{"formula": "Ti3Sb", "sg": "Pm-3n", "measured": "volume 17.76 Å³/atom (diffraction)", "xc": "DFT (r2SCAN)", "mean atomic volume [A^3/atom]": 17.9}
{"formula": "SrFeSbO₆", "sg": "P312", "xc": "DFT (r2SCAN)", "mean atomic volume [A^3/atom]": 13.5}
{"formula": "C15 LuFe₂", "xc": "DFT (r2SCAN)", "mean atomic volume [A^3/atom]": 15.6}
{"formula": "CaAuAs", "sg": "P6₃/mmc", "xc": "DFT (r2SCAN)", "mean atomic volume [A^3/atom]": 22.4}
{"formula": "CaGa₁₀O₁₆", "sg": "R3m", "xc": "DFT (r2SCAN)", "mean atomic volume [A^3/atom]": 10.8}
{"formula": "ordered Mg₀.₅Hg₀.₅Te", "sg": "R3m", "xc": "HSEsol", "mean atomic volume [A^3/atom]": 33.5}
{"formula": "CuIn3P2Te2", "sg": "P-4m2", "xc": "DFT (r2SCAN)", "mean atomic volume [A^3/atom]": 27.9}
{"formula": "TiNiSi-type MnCoSi", "measured": "volume 12.27 Å³/atom (diffraction)", "xc": "DFT (r2SCAN)", "mean atomic volume [A^3/atom]": 12.0}
{"formula": "CuMnO₂", "sg": "C2/m", "measured": "volume 11.38 Å³/atom (diffraction)", "xc": "DFT (r2SCAN)", "mean atomic volume [A^3/atom]": 11.4}
{"formula": "B2 TiAl", "sg": "Pm-3m", "xc": "DFT (r2SCAN)", "mean atomic volume [A^3/atom]": 15.9}
{"formula": "LaGaOSe₂", "sg": "Pca2₁", "xc": "DFT (r2SCAN)", "mean atomic volume [A^3/atom]": 22.1}
{"formula": "Y₂Pt₃Ge₅", "sg": "Cmc2₁", "xc": "DFT (r2SCAN)", "mean atomic volume [A^3/atom]": 18.3}
{"formula": "Mg₂PbSiAs₄", "sg": "I4̄", "xc": "r²SCAN+rVV10", "mean atomic volume [A^3/atom]": 25.9}
{"formula": "Tb₄GeTe₃", "sg": "Cmmm", "xc": "r²SCAN+rVV10", "mean atomic volume [A^3/atom]": 28.4}
{"formula": "Rb₃GdBr₆", "sg": "C2/c", "xc": "DFT (r2SCAN)", "mean atomic volume [A^3/atom]": 38.2}
{"formula": "ZrAuIn", "sg": "P6̄2m", "xc": "DFT (r2SCAN)", "mean atomic volume [A^3/atom]": 20.4}
{"formula": "In₂ZrSe₃", "sg": "P2₁/m", "xc": "r²SCAN+rVV10", "mean atomic volume [A^3/atom]": 27.1}
{"formula": "C15 LaNi₂", "sg": "Fd3̄m", "measured": "volume 15.86 Å³/atom (diffraction)", "xc": "DFT (r2SCAN)", "mean atomic volume [A^3/atom]": 16.3}
{"formula": "La₂SnO", "sg": "P4/nmm", "xc": "DFT (r2SCAN)", "mean atomic volume [A^3/atom]": 26.7}
{"formula": "CuNbO₃", "sg": "C2/m", "measured": "volume 13.54 Å³/atom (diffraction)", "xc": "r²SCAN+U", "mean atomic volume [A^3/atom]": 13.8}
{"formula": "Zr₂NiP", "sg": "P2₁/m", "xc": "DFT (r2SCAN)", "mean atomic volume [A^3/atom]": 16.7}
{"formula": "Ga₃SiO₆", "sg": "R3̄", "xc": "DFT (r2SCAN)", "mean atomic volume [A^3/atom]": 10.1}
{"formula": "Mg2Ru3O8", "sg": "C2/m", "xc": "r²SCAN+U", "mean atomic volume [A^3/atom]": 11.5}
{"formula": "Bi₃Te₄", "sg": "R3̄m", "xc": "r²SCAN+rVV10", "mean atomic volume [A^3/atom]": 34.7}
{"formula": "Sc₂BiSe", "sg": "R3̄m", "xc": "DFT (r2SCAN)", "mean atomic volume [A^3/atom]": 23.6}
{"formula": "Pb₂La₄ICl₂", "sg": "P3̄m1", "xc": "rev-vdW-DF2", "mean atomic volume [A^3/atom]": 33.6}
{"formula": "B19 TiPd", "sg": "Pmma", "measured": "TiPd (Pm-3m): volume 16.08 Å³/atom (diffraction)", "xc": "DFT (r2SCAN)", "mean atomic volume [A^3/atom]": 15.5}
{"formula": "ScNbO₂(SeO₃)₂", "sg": "P2₁/c", "xc": "hybrid DFT (HSE06)", "mean atomic volume [A^3/atom]": 15.7}
{"formula": "AgPd₃S₄", "sg": "Pm3̄n", "xc": "r²SCAN+rVV10", "mean atomic volume [A^3/atom]": 17.8}
{"formula": "Cr₂TiSe₄", "sg": "C2/m", "xc": "DFT (r2SCAN)", "mean atomic volume [A^3/atom]": 20.3}
{"formula": "LaAu3Si2", "sg": "C2/m", "xc": "DFT (r2SCAN)", "mean atomic volume [A^3/atom]": 19.7}
{"formula": "wolframite-type ScNbO4", "sg": "P2/c", "xc": "DFT (r2SCAN)", "mean atomic volume [A^3/atom]": 11.6}